Calculated properties

ZrCu₂Ga (space group #225), -1.5% uniaxial strain parallel to [111]; DFT (r2SCAN); lattice constant a: 6.168 Å; density: 8.153 g/cm³; mean distance to the nearest neighbour: 2.624 Å; shortest distance from Zr to its first shell of neighbours: 2.660 Å; longest distance from Zr to its first shell of neighbours: 2.675 Å; mean transverse strain: 0.460 %
In₂NP (space group #156), (0001) in-plane biaxial strain of +0.75%; DFT (r2SCAN); lattice constant a: 3.881 Å; lattice constant c: 12.57 Å; density: 5.560 g/cm³; mean distance to the nearest neighbour: 2.297 Å; shortest distance from N to its first shell of neighbours: 2.152 Å; longest distance from N to its first shell of neighbours: 2.303 Å
pseudowollastonite-type strontium metasilicate; hybrid DFT (HSE06); lattice constant a: 12.37 Å; lattice constant b: 7.168 Å; lattice constant c: 10.90 Å; density: 3.631 g/cm³; mean distance to the nearest neighbour: 1.782 Å; β of the conventional cell: 111.6 °; vs observed: a = 12.305, b = 7.129, c = 10.861 Å (single crystal, single-crystal diffraction, on the paper's own axes), density = 3.65 g/cm³ (monoclinic)
WPtCu (space group P4/nmm); DFT (r2SCAN); lattice constant a: 2.751 Å; lattice constant c: 11.24 Å; density: 17.27 g/cm³; mean distance to the nearest neighbour: 2.630 Å; shortest distance from W to its first shell of neighbours: 2.729 Å; longest distance from W to its first shell of neighbours: 2.920 Å
Ag₂HgSiS₂Se₂ (space group #5); DFT (r2SCAN); lattice constant a: 13.01 Å; lattice constant b: 5.686 Å; lattice constant c: 5.723 Å; density: 5.788 g/cm³; mean distance to the nearest neighbour: 2.331 Å; β of the conventional cell: 115.4 °
Al₂PSb (space group #160); DFT (r2SCAN); lattice constant a: 4.117 Å; lattice constant c: 40.52 Å; density: 3.463 g/cm³; mean distance to the nearest neighbour: 2.467 Å; shortest distance from P to its first shell of neighbours: 2.370 Å; longest distance from P to its first shell of neighbours: 2.475 Å
In₄SbBi₃ (space group #215); DFT (r2SCAN); lattice constant a: 6.706 Å; density: 6.652 g/cm³; mean distance to the nearest neighbour: 2.884 Å
ZnS (space group P3m1); DFT (r2SCAN); lattice constant a: 3.808 Å; lattice constant c: 24.94 Å; density: 4.133 g/cm³; mean distance to the nearest neighbour: 2.333 Å; shortest distance from S to its first shell of neighbours: 2.332 Å; longest distance from S to its first shell of neighbours: 2.338 Å; vs observed: ZnS (phase not stated): density = 4.08 g/cm³ (CVD material)
RbNaS (space group #129), -0.5% uniaxial strain parallel to [001]; DFT-PBEsol; lattice constant a: 4.659 Å; lattice constant c: 7.503 Å; density: 2.866 g/cm³; mean distance to the nearest neighbour: 2.972 Å; shortest distance from Rb to its first shell of neighbours: 3.303 Å; longest distance from Rb to its first shell of neighbours: 3.518 Å; vs observed: unstrained RbNaS (P4/nmm): a = 4.696, c = 7.559 Å (diffraction)
InAlN₂ (space group #115); DFT-PBEsol; lattice constant a: 3.293 Å; lattice constant c: 4.698 Å; density: 5.535 g/cm³; mean distance to the nearest neighbour: 1.975 Å; shortest distance from In to its first shell of neighbours: 2.135 Å; longest distance from In to its first shell of neighbours: 2.135 Å
CdZnS₂ (space group #115), under an applied pressure of 1 GPa; DFT (r2SCAN); lattice constant a: 3.936 Å; lattice constant c: 5.689 Å; density: 4.559 g/cm³; mean distance to the nearest neighbour: 2.387 Å; shortest distance from S to its first shell of neighbours: 2.343 Å; longest distance from S to its first shell of neighbours: 2.519 Å
Ge2N2O (space group Cmc21), +0.8% biaxial strain in the (001) plane; DFT (r2SCAN); lattice constant a: 9.405 Å; lattice constant b: 5.821 Å; lattice constant c: 5.115 Å; density: 4.489 g/cm³; mean distance to the nearest neighbour: 1.786 Å; shortest distance from Ge to its first shell of neighbours: 1.761 Å; vs observed: Ge2N2O (Cmc21): a = 9.312, b = 5.755, c = 5.105 Å (diffraction, on the paper's own axes)